{"formula": "Ag", "xc": "PBE", "volume [Å³/atom]": 17.8, "lab value": "volume 16.87 Å³/atom (diffraction)"}